formula; symmetry; system; theory; remark; result; experiment
K2Ag2ThS4; C2/m; uniaxial [100] strain of -0.8%; HSE06; -; computed VBM–CBM gap 2.5 eV; -
half-Heusler LiZnAs; F-43m; uniaxial [110] strain of -2%; WC; -; "elastic strain energy 2.510 meV per atom; longitudinal stress in uniaxial tension (+) or compression (−) -2.239 GPa"; -
LuGeS; P4/nmm; -; PBEsol; -; "electronic DOS in a window of about ±0.2 eV centered on the Fermi energy 0.288 states/eV per atom; modulus of rigidity (Hill average) 57.75 GPa; Young's modulus (Voigt–Reuss–Hill average) 143.1 GPa; elastic tensor component C11 184.9 GPa; elastic tensor component C12 71.65 GPa; elastic tensor component C13 37.54 GPa"; -
TiWZn4; F-43m; -; MACE-MPA-0 (machine-learned potential); without LO-TO splitting; highest optical phonon frequency at Γ 330 cm⁻¹; -
Li3H2F; Immm; -; PBEsol; -; "polycrystalline transverse sound velocity 5.554 km/s; Debye temperature from elastic constants 905.5 K"; -
Ca6ZrO8; Fm-3m; -; PBEsol; -; "Voigt-Reuss-Hill Poisson ratio ν_VRH 0.225; longitudinal sound velocity vl (polycrystalline) 7.524 km/s; polycrystalline transverse sound velocity 4.481 km/s; Debye temperature from elastic constants 609.5 K"; -
W3Ta; P4/mmm; -; PBEsol; -; Debye temperature from elastic constants 349.1 K; -
ordered Cd0.5Zn0.5Te; P-4m2; -; r²SCAN; -; average volume per atom 32 Å3/atom; -
K3RbCdAs2; R3m; -; PBEsol; -; B0 15 GPa; -
AuAlSe2; I-42d; -; r²SCAN; without LO-TO splitting; highest optical phonon frequency at Γ 350 cm⁻¹; -
Mg2PbSiP4; I-4; -; rVV10; -; B0 58 GPa; -
alpha-B; -; -; r²SCAN; without LO-TO splitting; highest optical phonon frequency at Γ 1194 cm⁻¹; -
VMnSi2; F-43m; -; PBEsol+DMFT; -; "long-time d-shell moment in the paramagnet (maximum over sites) 0.902 Bohr magnetons; largest unscreened (instantaneous) d-shell local moment 2.135 Bohr magnetons; quasiparticle mass enhancement 1/Z 1.885"; -
Zr2CS MAX phase; -; -; r²SCAN; -; "e-ph resistivity at room temperature (I ∥ ab) 13.20 uOhm cm; phonon-limited electrical resistivity ρc at room temperature 27.31 uOhm cm; λep 0.158; electronic mean free path ℓ at room temperature 19.71 nm"; resistivity 176 μΩ cm (211 MAX phase, hexagonal, ceramic, 99.2% dense, 293.15 K, four-probe)
HgO; P63mc; -; r²SCAN; -; "ρ_calc 10.52 g/cm3; mean nearest-neighbour distance 2.225 Å; lattice parameter along the a axis 3.837 Å; length of lattice vector c 5.365 Å; mean Hg-site bond distance (CN = 4) 2.287 Å"; HgO (montroydite, Pnma): density 11080 kg/m³
CaCuGaAl2; I4mm; -; SCAN+rVV10; -; formation energy -0.5 eV atom⁻¹; -
BaBi2O6; P-31m; -; PET-OMat-S (machine-learned potential); -; "elastic tensor component C44 25.20 GPa; Voigt-Reuss-Hill Poisson ratio ν_VRH 0.313; longitudinal sound velocity vl (polycrystalline) 3.955 km/s; polycrystalline transverse sound velocity 2.062 km/s; Debye temperature from elastic constants 260.5 K"; -
B3 MgSe; -; +2.25% (111) biaxial strain, out-of-plane dimension fixed; PBEsol; -; "elastic strain energy 8.623 meV per atom; average in-plane stress (tensile positive) 2.291 GPa"; -
RuGa2Al6; P-62m; -; HSE06; -; electronic DOS in a window of about ±0.2 eV centered on the Fermi energy 0.215 states/eV per atom; -
AgAu2TeSe3I; Cm; -; r²SCAN; -; average volume per atom 29 Å3/atom; -
NiRu3Cu8; P-3m1; -; WC; -; computed VBM–CBM gap 0.0 eV; -
ZrVBr6; P-31m; P = 3 GPa; vdW-DF2; -; magnetization M 0.0 μB/atom; -
LiLa2CuO2S2; P-4m2; -; r²SCAN; -; "softest optical mode frequency at q = 0 (negative if unstable) 69.91 cm⁻¹; mean electronic dielectric constant ε∞ 5.769; n∞ (orientational average) 2.402; birefringence (ne − no) -0.114"; -
Ti; P6/mmm; -; HSE06; -; average volume per atom 17 Å3/atom; Ti (P63/mmc): volume 17.66 Å³/atom (diffraction)